Computed values

We ran PET-MAD-S 1.6 (machine-learned potential) on GaAlAsBi in Pmm2, No. 25 and found that its atomic volume is 27.3 Å³ per atom.
When Rh in Fm-3m (at 2.5 GPa) is calculated with PBEsol, the atomic volume is 13.4 Å³ per atom. Measurements on Rh (Fm-3m) at ambient pressure find a volume of 13.75 Å³/atom (diffraction).
We ran PBE on NaAg2 in Fd-3m, No. 227 and found that its atomic volume is 21.5 Å³ per atom. In experiments on NaAg2 (Fd-3m), the volume is 20.72 Å³/atom (diffraction).
When Y2TaNbO8 in C2, No. 5 is calculated with PBE, the reciprocal of the direction-averaged inverse hole effective mass is 1.861 m₀.
We ran PBE+D3(BJ) on orthorhombic MgSiN2 in Pna21 and found that its atomic volume is 10.7 Å³ per atom.
We ran revPBE on NaCl (pressure: 4 GPa) and found that its calculated minimum vertical band gap is 5.644 eV. When NaCl (cubic, Fm-3m) at ambient pressure is measured, the band gap is 8.8 eV.
When ZnCdGe2O6 in R3, No. 146 is calculated with MACE-MPA-0 (machine-learned potential), the bulk modulus B0 is 97 GPa.
When LaTeCl in P4/nmm (-1.2% uniaxial strain along [110]) is calculated with PET-OMat-S (machine-learned potential), the strain energy per atom is 1.144 meV/atom and the uniaxial stress (tension positive) is -1.074 GPa.
When BaB6 in Pm-3m, No. 221 (-3.6% biaxial strain parallel to (110)) is calculated with PET-OMAD-S+D3(BJ) (machine-learned potential), the strain energy per atom is 33.80 meV/atom and the average of the two in-plane principal stresses (tension taken as positive) is -14.77 GPa.
When CuPt-ordered GaAlAs2 (-4.5% axial strain in the [0001] direction) is calculated with MACE-MPA-0 (machine-learned potential), the frequency of the lowest Γ-point optical mode (negative values denote imaginary frequencies) is 68.87 1/cm.
We ran GFN1-xTB (tight binding) on Al3InP4 in P-43m (P-42m order) and found that its ΔE vs. P-43m order is -0.003 meV/atom.
We ran PET-OMat-S (machine-learned potential) on Ni3Cd3AlAs in Pmm2, No. 25 (pressure: 2.5 GPa) and found that its atomic volume is 15.7 Å³ per atom.
We ran PBEsol on AlPO4 in I-4, No. 82 and found that its c33 is 60.03 GPa, its c44 is 15.50 GPa, its longitudinal wave velocity of the polycrystalline aggregate is 4.685 km/s, its polycrystalline transverse sound velocity is 3.148 km/s and its elastic Debye temperature θD is 408.1 K. As measured, AlPO4 (α-quartz type, P3121) has a longitudinal speed of sound of 5.29 km/s (298 K, Hill average from single-crystal constants, ultrasonic pulse), a transverse speed of sound of 3.55 km/s (298 K, Hill average from single-crystal constants, ultrasonic pulse) and a Debye temperature of 492.5 K (298 K, from elastic constants, ultrasonic pulse).
When 2H-MoTe2 in P6_3/mmc, No. 194 (-2% biaxial strain parallel to (0001)) is calculated with rev-vdW-DF2, the calculated band-gap energy is 0.66 eV. Experiment gives MoTe2 (P63/mmc) a band gap of 0.85 eV (ionic gate spectroscopy).
When Fe5Co2PdNi2 in P4/mmm, No. 123 is calculated with EAM (force field) (remark: doubtful: it relaxed to a cell whose proportions differ from the given one's by over 8%; without LO-TO splitting), the ω_max(Γ) is 275 1/cm.
We ran GFN1-xTB (tight binding) on In5Ga2NAs6 in R3m, No. 160 and found that its atomic volume is 24.2 Å³ per atom.
When Ti3Al in P63/mmc (-1.5% biaxial strain in the (0001) plane) is calculated with EAM (force field), the frequency of the lowest Γ-point optical mode (negative values denote imaginary frequencies) is 133.2 1/cm.
We ran PBE on rock salt SnP (remark: doubtful) and found that its mean Fermi velocity ⟨vF⟩ is 13.73 10⁵ m/s and its relative energy vs. the I4mm polymorph is 0.45 meV/atom.
When MgZn2O3 in Cm is calculated with PBE, the reciprocal of the direction-averaged inverse hole effective mass is 0.683 m₀.
We ran HSE06@PBE on TeO2 in P2_12_12_1, No. 19 and found that its calculated band-gap energy is 4.09 eV. Experimentally, TeO2 (P41212) has a band gap of 3.58 eV (powder, 295 K, diffuse reflectance).
When WZ AlAs is calculated with HSE06, the calculated band-gap energy is 2.43 eV. In the lab, AlAs (F-43m) shows a band gap of 2.16 eV.
When TiTaCAl in R3m (+3% uniaxial strain along [11-20]) is calculated with PBE, the mean density of states in a window of roughly ±0.2 eV centred on EF is 0.366 states/eV per atom, the mean Fermi velocity ⟨vF⟩ is 3.372 10⁵ m/s, the strain energy per atom is 10.30 meV/atom and the uniaxial stress (tension positive) is 7.239 GPa.
We ran vdW-DF-C09 on In2PSb in P3m1 and found that its calculated band-gap energy is 0.00 eV.
When L12 Fe3Ni in Pm-3m (-1% uniaxial strain along [001]) is calculated with PBEsol, the mean density of states in a window of roughly ±0.2 eV centred on EF is 1.419 states/eV per atom, the mean Fermi velocity ⟨vF⟩ is 2.583 10⁵ m/s, the spin polarization P close to the Fermi level is 16.56 %, the largest local spin magnetic moment μ_spin is 1.813 μ_B, the strain energy per atom is 0.447 meV/atom and the uniaxial stress (tension positive) is -1.332 GPa.